Calculated properties

HSE06 hybrid DFT predicts that Zr2AlC MAX phase (space group P63/mmc) has a volume of 17 Å³/atom.
HSE12s+SOC gives Ti$_2$N (dititanium nitride) (space group #194) a volume of 12 Å³/atom. Measurements on Ti2N (I41/amd) find a volume of 12.58 Å³/atom (diffraction).
AM05 gives Sr$_2$AlTaO$_6$ (strontium aluminum tantalate) (space group #12) a volume of 12 Å³/atom.
r2SCAN+rVV10 gives YNi2Ga4 (space group I4/mmm) a volume of 15 Å³/atom.
DFT (PBEsol) predicts that RuRh$_2$In (space group #225) has a volume of 15 Å³/atom.
PET-MAD-S 1.6 (machine-learned potential) gives ordered Mg$_{0.75}$Zn$_{0.25}$O (space group #156) (+1% strain applied along the [0001] axis) a volume of 12 Å³/atom.
r2SCAN meta-GGA predicts that Cu2Sb-type MnAlGe (space group P4/nmm) (at 15 GPa) has a volume of 13 Å³/atom. In the lab, MnAlGe (P4/nmm) at ambient pressure shows a volume of 15.15 Å³/atom (diffraction).
HSE06 hybrid DFT predicts that In3Ga3Sb2P4 (space group Cm) has a volume of 26 Å³/atom.
r2SCAN meta-GGA gives NaLiZrSe3 (space group C2/m) (+1.6% biaxial strain in the (001) plane) a volume of 23 Å³/atom.
HSE06 hybrid DFT predicts that FrCs4HBr4 (space group I4/m) has a volume of 48 Å³/atom.
HSE06 hybrid DFT predicts that CuAgGe$_4$P$_6$ (space group #8) has a volume of 20 Å³/atom.
HSE06 hybrid DFT gives KCuCdS$_2$ (space group #67) a volume of 25 Å³/atom.
DFT (PBEsol) predicts that V2Ru (space group C2/m) has a volume of 13 Å³/atom.
r2SCAN meta-GGA predicts that AgIn2 (space group P63/mmc) has a volume of 23 Å³/atom. As measured, AgIn2 (I4/mcm) has a volume of 22.17 Å³/atom (diffraction).
r2SCAN+rVV10 predicts that Zr$_3$ZnC (space group #221) has a volume of 18 Å³/atom.
r2SCAN meta-GGA predicts that Au$_3$Al$_2$GaSe$_6$ (space group #12) has a volume of 23 Å³/atom.
PET-MAD-S 1.6+D3(BJ) (machine-learned potential) predicts that InGa$_5$P$_3$Sb$_3$ (space group #156) has a volume of 25 Å³/atom.
rigid-ion Morse (force field) gives SnGeSiO$_6$ (space group #149) a volume of 10 Å³/atom.
r2SCAN+SOC predicts that PdTeSe (space group #31) has a volume of 23 Å³/atom.
r2SCAN+SOC predicts that Sc4MgAg (space group P4/mmm) has a volume of 23 Å³/atom.
r2SCAN meta-GGA gives Hf$_2$ZrWN$_4$ (space group #25) a volume of 11 Å³/atom.
B1WC gives Ba$_2$InBiO$_6$ (space group #225) a volume of 15 Å³/atom.
DFT-LDA predicts that Ba$_2$P (space group #225) has a volume of 35 Å³/atom.
HSE06 hybrid DFT gives NiAs-type TiAs (space group P63/mmc) a volume of 17 Å³/atom.
r2SCAN+rVV10 predicts that L12 zirconium trialuminide has a volume of 17 Å³/atom. As measured, ZrAl3 (I4/mmm) has a volume of 17.28 Å³/atom (diffraction).
SevenNet-l3i5 (machine-learned potential) predicts that KSr$_2$Nb$_3$O$_{10}$ (space group #123) has a volume of 15 Å³/atom.
r2SCAN meta-GGA gives CsRbHOCl (space group #1) a volume of 27 Å³/atom.
WC predicts that Li$_2$HgGeS$_2$Te$_2$ (space group #42) has a volume of 25 Å³/atom.
GAM predicts that Mo$_2$RhCu (space group #47) has a volume of 14 Å³/atom.
PET-OMat-S (machine-learned potential) gives La$_4$RuCu (space group #65) a volume of 34 Å³/atom.
PBEsol+U gives ordered Mg$_{0.8}$Zn$_{0.2}$Se (space group #160) a volume of 25 Å³/atom.
Stillinger-Weber (force field) gives wurtzite zinc monoselenide (space group #186) (at 1 GPa) a volume of 22 Å³/atom. In the lab, ZnSe (P63mc) at ambient pressure shows a volume of 22.39 Å³/atom (diffraction).